{"compound": "NiCs2O2", "space_group": "R-3m", "method": "DFT (r2SCAN)", "volume [Å³/atom]": 32.1}
{"compound": "HgAgLuF6", "space_group": "P-6", "method": "hybrid DFT (HSE06)", "volume [Å³/atom]": 12.9}
{"compound": "HgTl4Te3", "space_group": "I4/mcm", "method": "r2SCAN+rVV10", "volume [Å³/atom]": 30.5}
{"compound": "PbAuLa", "space_group": "P63/mmc", "method": "DFT (r2SCAN)", "volume [Å³/atom]": 27.8}
{"compound": "Cs5I4Br", "space_group": "P4/m", "method": "r2SCAN+rVV10", "volume [Å³/atom]": 45.1}
{"compound": "tetragonal HfO2", "observed": "HfO2 (P21/c): volume 11.53 Å³/atom (diffraction)", "method": "DFT (r2SCAN)", "volume [Å³/atom]": 11.0}
{"compound": "CuSrGeSi2", "space_group": "I4mm", "method": "DFT (r2SCAN)", "volume [Å³/atom]": 18.6}
{"compound": "KCuF4", "space_group": "P21/m", "method": "DFT (r2SCAN)", "volume [Å³/atom]": 14.1}
{"compound": "MnBeSiO4", "space_group": "I212121", "method": "r2SCAN+U", "volume [Å³/atom]": 9.7}
{"compound": "BiCaO2I", "space_group": "Cmcm", "method": "r2SCAN+rVV10", "volume [Å³/atom]": 21.2}
{"compound": "CaSiF6", "space_group": "R-3", "method": "hybrid DFT (HSE06)", "volume [Å³/atom]": 15.2}
{"compound": "NaPS2", "space_group": "Cc", "method": "hybrid DFT (HSE06)", "volume [Å³/atom]": 23.6}
{"compound": "Li4ZrTiO6", "space_group": "C2", "method": "DFT (r2SCAN)", "volume [Å³/atom]": 9.3}
{"compound": "LaHBr2", "space_group": "P63/mmc", "method": "HSE06+D3", "volume [Å³/atom]": 24.1}
{"compound": "Zr4Sb2H", "space_group": "I4/mmm", "method": "DFT (r2SCAN)", "volume [Å³/atom]": 19.7}
{"compound": "SmCd4In", "space_group": "F-43m", "method": "DFT (r2SCAN)", "volume [Å³/atom]": 24.2}
{"compound": "FeCo2B3", "space_group": "Pnma", "method": "DFT (r2SCAN)", "volume [Å³/atom]": 7.7}
{"compound": "AgTiZr2", "space_group": "P4/mmm", "method": "optB86b-vdW", "volume [Å³/atom]": 19.5}
{"compound": "defect chalcopyrite HgGa2Te4", "space_group": "I-4", "method": "HSE06+D3", "volume [Å³/atom]": 30.4}
{"compound": "Li4Ni3Cu9", "space_group": "R32", "method": "DFT (r2SCAN)", "volume [Å³/atom]": 11.4}
{"compound": "PdBr2", "space_group": "C2/m", "observed": "PdBr2 (C2/c): volume 27.39 Å³/atom (diffraction)", "method": "r2SCAN+rVV10", "volume [Å³/atom]": 26.7}
{"compound": "Gd2ThO2S3", "space_group": "I4mm", "method": "DFT (r2SCAN)", "volume [Å³/atom]": 20.1}
{"compound": "Ni3Ca2F12", "space_group": "P1", "method": "r2SCAN+U", "volume [Å³/atom]": 12.4}
{"compound": "CuRbS", "space_group": "P42/m", "method": "DFT (r2SCAN)", "volume [Å³/atom]": 25.4}